First-principles data

NiCuAl in P3m1, No. 156 by PET-OMat-S (machine-learned potential) => C44 54.80 GPa, Voigt-Reuss-Hill Poisson ratio ν_VRH 0.328, v_L (polycrystal) 5.529 km s⁻¹, isotropic aggregate V_S 2.800 km s⁻¹, Debye temperature from elastic wave velocities 403.2 K
Al₂SeS in P6̄m2, No. 187 by PET-OMat-S+D3(BJ) (machine-learned potential) => C44 8.90 GPa
Pb₂GeSn in P3m1, No. 156 by PET-MAD-S 1.6 (machine-learned potential) => C44 13.29 GPa
SiGe in P3̄m1, No. 164 by Tersoff (force field) => C44 49.71 GPa
Lu₅Sn₃ in P6₃/mcm, No. 193 by r2SCAN => C44 48.62 GPa, Voigt-Reuss-Hill Poisson ratio ν_VRH 0.211, v_L (polycrystal) 3.820 km s⁻¹, isotropic aggregate V_S 2.311 km s⁻¹, Debye temperature from elastic wave velocities 256.2 K
Rb₄TiPtCl₁₂ in P3̄m1, No. 164 by PET-MAD-S 1.6+D3(BJ) (machine-learned potential) => C44 3.35 GPa, Voigt-Reuss-Hill Poisson ratio ν_VRH 0.301
GeSi₃ in P4̄m2, No. 115 by PET-MAD-S 1.6 (machine-learned potential) => C44 64.77 GPa, Voigt-Reuss-Hill Poisson ratio ν_VRH 0.240, estimated Vickers hardness (empirical correlation) 7.892 GPa, v_L (polycrystal) 6.976 km s⁻¹, isotropic aggregate V_S 4.081 km s⁻¹, Debye temperature from elastic wave velocities 490.2 K
GeSn₅N₈ in I4̄, No. 82 by PET-MAD-S 1.6 (machine-learned potential) => C44 82.37 GPa, Voigt-Reuss-Hill Poisson ratio ν_VRH 0.305, estimated Vickers hardness (empirical correlation) 7.614 GPa
InBSb2 in P3m1 by PET-MAD-S 1.6 (machine-learned potential) => C44 27.30 GPa, Voigt-Reuss-Hill Poisson ratio ν_VRH 0.278, estimated Vickers hardness (empirical correlation) 4.222 GPa, v_L (polycrystal) 3.893 km s⁻¹, isotropic aggregate V_S 2.157 km s⁻¹, Debye temperature from elastic wave velocities 243.1 K
rock-salt hafnium mononitride in Fm3̄m, No. 225 by AM05 => C44 125.5 GPa, Voigt-Reuss-Hill Poisson ratio ν_VRH 0.253, v_L (polycrystal) 6.067 km s⁻¹, isotropic aggregate V_S 3.489 km s⁻¹, Debye temperature from elastic wave velocities 513.1 K; vs experimental value: C44 = 150 GPa (rock salt), Poisson's ratio = 0.28 (sound velocity), Debye temperature = 421 K (calorimetric)
In₆PAs₅ in P3m1, No. 156 by PET-OMAD-S (machine-learned potential) => C44 22.73 GPa, Voigt-Reuss-Hill Poisson ratio ν_VRH 0.294, estimated Vickers hardness (empirical correlation) 3.979 GPa, v_L (polycrystal) 4.068 km s⁻¹, isotropic aggregate V_S 2.198 km s⁻¹, Debye temperature from elastic wave velocities 241.2 K
RbScCuN₂ in P4̄m2, No. 115 by MACE-MPA-0 (machine-learned potential) => C44 6.12 GPa
TiSnO in P3m1, No. 156 by MACE-MPA-0 (machine-learned potential) (remark: doubtful: it relaxed to a cell whose proportions differ from the given one's by over 8%) => C44 6.71 GPa, Voigt-Reuss-Hill Poisson ratio ν_VRH 0.350
Nb2Ta3 in I4/mmm by PET-MAD-S 1.6 (machine-learned potential) => C44 26.93 GPa, Voigt-Reuss-Hill Poisson ratio ν_VRH 0.404, v_L (polycrystal) 3.422 km s⁻¹, isotropic aggregate V_S 1.376 km s⁻¹, Debye temperature from elastic wave velocities 176.4 K
Ga₅AlBi₆ in P3m1, No. 156 by PET-OMAD-S (machine-learned potential) => C44 14.99 GPa, Voigt-Reuss-Hill Poisson ratio ν_VRH 0.301, v_L (polycrystal) 2.951 km s⁻¹, isotropic aggregate V_S 1.575 km s⁻¹, Debye temperature from elastic wave velocities 165.5 K
rock-salt SnSb in Fm-3m by PBEsol => C44 15.86 GPa, Voigt-Reuss-Hill Poisson ratio ν_VRH 0.293, v_L (polycrystal) 3.711 km s⁻¹, isotropic aggregate V_S 2.007 km s⁻¹, Debye temperature from elastic wave velocities 219.0 K; vs experimental value: SnSb (rhombohedral, incommensurately modulated superlattice, R-3m): Debye temperature = 208 K (calorimetric, specific heat)
CdPbSeTe in R3m, No. 160 by MACE-MPA-0 (machine-learned potential) => C44 15.52 GPa, Voigt-Reuss-Hill Poisson ratio ν_VRH 0.326, v_L (polycrystal) 2.784 km s⁻¹, isotropic aggregate V_S 1.416 km s⁻¹, Debye temperature from elastic wave velocities 153.1 K
YSc₂InN₄ in I4̄m2, No. 119 by PET-OMAD-S+D3(BJ) (machine-learned potential) => C44 127.0 GPa, Voigt-Reuss-Hill Poisson ratio ν_VRH 0.225, v_L (polycrystal) 7.671 km s⁻¹, isotropic aggregate V_S 4.571 km s⁻¹, Debye temperature from elastic wave velocities 657.2 K
WMo2N3 in P63/mmc by PET-OMat-S (machine-learned potential) => C44 276.1 GPa, Voigt-Reuss-Hill Poisson ratio ν_VRH 0.240, v_L (polycrystal) 7.483 km s⁻¹, isotropic aggregate V_S 4.375 km s⁻¹, Debye temperature from elastic wave velocities 668.3 K
InGaSe₂ in P6̄m2, No. 187 by PET-OMAD-S+D3(BJ) (machine-learned potential) => C44 10.29 GPa, Voigt-Reuss-Hill Poisson ratio ν_VRH 0.287
NbSiC2 in P-4m2 by PET-OMat-S (machine-learned potential) => C44 30.95 GPa, Voigt-Reuss-Hill Poisson ratio ν_VRH 0.390, v_L (polycrystal) 7.091 km s⁻¹, isotropic aggregate V_S 3.007 km s⁻¹, Debye temperature from elastic wave velocities 436.4 K
Sc₂ZnPb in P4/mmm, No. 123 by PET-OMat-S (machine-learned potential) => C44 37.73 GPa, Voigt-Reuss-Hill Poisson ratio ν_VRH 0.365
CoAl₂ in P3̄m1, No. 164 by PET-OMat-S (machine-learned potential) => C44 47.23 GPa, Voigt-Reuss-Hill Poisson ratio ν_VRH 0.307, v_L (polycrystal) 6.343 km s⁻¹, isotropic aggregate V_S 3.344 km s⁻¹, Debye temperature from elastic wave velocities 465.8 K
ZrHfN₂ in P6̄m2, No. 187 by MACE-MPA-0 (machine-learned potential) => C44 126.8 GPa, Voigt-Reuss-Hill Poisson ratio ν_VRH 0.248, v_L (polycrystal) 6.589 km s⁻¹, isotropic aggregate V_S 3.812 km s⁻¹, Debye temperature from elastic wave velocities 550.9 K